Crystal	Symmetry	System	Theory	Remark	Highest Γ-point phonon frequency [cm-1]	experiment
AgInSn2	P4/mmm	-	DFT (LDA)	without LO-TO splitting	115	-
rhombohedral NiCu2In4	R-3m	(0001) in-plane biaxial strain of +1%	DFT (r2SCAN)	without LO-TO splitting	242	-
rhombohedral ScC3O6H3	R3m	with the lattice vectors of YC3O6H3	DFT (PBEsol)	without LO-TO splitting	2932	-
cubic Ta3W5	Im-3m	-	PET-OMat-S (machine-learned potential)	without LO-TO splitting	201	-
cubic MgHf3N4	Pm-3m	-	GAM	without LO-TO splitting	496	-
hexagonal SnPt3Ge2	P6/mmm	with the lattice vectors of SnCo3Ge2	PET-OMat-S (machine-learned potential)	without LO-TO splitting	363	-
hexagonal TaPdSi	P-62m	-	MACE-MPA-0 (machine-learned potential)	without LO-TO splitting	368	-
Cd3ZnSe3Te	Cm	+1.5% uniaxial strain along [100]	Stillinger-Weber (force field)	without LO-TO splitting	297	-
RuCoNiAl3	P4mm	-	DFT (PBEsol)	without LO-TO splitting	394	-
β-GaSe	-	(10-10) in-plane biaxial strain of -1%	PET-OMat-S+D3(BJ) (machine-learned potential)	without LO-TO splitting	302	unstrained GaSe (hexagonal layered (beta), P63/mmc): highest zone-centre phonon 306.4 cm⁻¹ (single crystal, Raman scattering)
rhombohedral Hg4CdSeTe4	R3m	shear strain of +3.6% between the [11-20] and [0001] directions	GAM	without LO-TO splitting	135	-
hexagonal ZrCuIn	P6_3mc	-	WC	without LO-TO splitting	227	-
tetragonal Ru4RhAl5	P4/mmm	-	DFT (PBEsol)	without LO-TO splitting	377	-
NaCdP	P-6m2	-	DFT (LDA)	without LO-TO splitting	319	-
tetragonal RhPd2Sn	P4/mmm	-	DFT (r2SCAN)	without LO-TO splitting	212	-
trigonal ZnS	P3m1	-	DFT (PBEsol)	without LO-TO splitting	339	ZnS (F-43m): highest zone-centre phonon 278 cm⁻¹ (at 16 K, by Raman scattering)